Calculated properties

[PBE] Zn3SSeTe (010) surface [Cm], t_film = 4.1 Å: valence band maximum below the vacuum level = 5.77 eV
[PBEsol] Pt3Cd [Pm-3m], Pb substituting for Cd, 1 in 8: density of electronic states g(E) within roughly 0.4 eV on either side of the Fermi level = 0.795 states/eV per atom
[PBE] thortveitite-type Cd2As2O7 [C2/m]: lattice parameter a = 7.118 Å, lattice constant b = 9.247 Å, c-axis length = 4.955 Å; vs experimental value: a = 6.945, b = 9.037, c = 4.853 Å (X-ray diffraction, on the paper's own axes)
[PBEsol] Al2InP3 (100) surface [I-4m2], t_film = 4.0 Å: computed lowest direct bandgap = 1.978 eV
[PBE] AgHF2 [R-3m], neutral F interstitial (F_i), simulation box of 52 atoms: total spin moment m_s of the cell = 1 μ_B, maximum site-projected spin moment = 0.086 μ_B
[PBEsol] Nb4ZrHf3N8 [P-6m2], substitutional B on the N site (B_N) (next to 3 Hf and 3 Nb), substituted fraction x = 1/16: density of electronic states g(E) within roughly 0.4 eV on either side of the Fermi level = 0.364 states/eV per atom
[PBEsol] NbO [Pm-3m], neutral O vacancy (V_O), 24-atom supercell, O-rich conditions: ΔE_f = 6.12 eV
[PBE] RuTiSr2O6 [P4/mmm]: density of electronic states g(E) within roughly 0.4 eV on either side of the Fermi level = 0.375 states/eV per atom
[BLYP] Ta [Im-3m], (110) surface, 13.9 Å film: work function φ = 4.29 eV; vs experimental value: work function = 4.8 eV (bcc, (110) face)
[r2SCAN+D3(BJ)] CuAl (100) surface [C2/m], t_film = 3.8 Å: computed energy gap = 0.00 eV; vs experimental value: bulk CuAl (body-centered orthorhombic): band gap = 0 eV (metallic, no gap)
[HSE06@PBE] Mg2SnGeO6 [R3]: computed energy gap = 4.19 eV
[r2SCAN] Cs3TaO8 [I-42m], F substituting for O (site 1 of 2), 1 in 16: ΔE_sub = -2.74 eV
[PBE0@PBE] Tl3As5O9 [P31m], isolated sheet, 1 layer thick: computed energy gap = 3.84 eV
[PBE] Al2ScGaO6 [R3]: E_f = -2.80 eV atom⁻¹
[PBE] ordered Sn0.5Si0.5O2 [C2]: E_f = -1.99 eV atom⁻¹
[PBE] Hf3C2N [I4/mmm], (001) surface, 20.6 Å film: work function φ = 3.29 eV
[PBE] BiNaH6 [R-3]: density of electronic states g(E) within roughly 0.4 eV on either side of the Fermi level = 0.071 states/eV per atom
[r2SCAN+rVV10] SnPbSSe (11-20) surface [R3m], t_film = 8.5 Å: electron affinity χ = 3.40 eV
[WC] Cd (001) surface [I4/mmm], t_film = 13.0 Å: density of electronic states g(E) within roughly 0.2 eV on either side of the Fermi level = 0.394 states/eV per atom
[PBEsol] ZrHfO3Te, neutral Hf vacancy (V_Hf) in a sheet, simulation box of 24 atoms (remark: doubtful): work function φ = 5.22 eV
[PET-OMat-S (machine-learned potential)] MoW3S4Te4 [P3m1], neutral Mo interstitial (Mo_i), supercell size: 36 atoms, reference: pure elements (remark: doubtful: it includes the strain energy of another functional's geometry): ΔE_f = 2.04 eV
[PBE] Zn2Hg2SeSTe2 [Pm]: V/N = 29.0 Å³ per atom
[PBE] AuKCl4 [P21/c], substitutional Zn on the Au site (Zn_Au) (site 2 of 2), substituted fraction x = 1/4: total spin moment m_s of the cell = 1.008 μ_B, maximum site-projected spin moment = 0.163 μ_B
[PBEsol] AuAgSSe (11-20) surface [R3m], t_film = 8.0 Å (remark: doubtful: it includes the strain energy of another functional's geometry): surface energy σ = 0.20 J m⁻²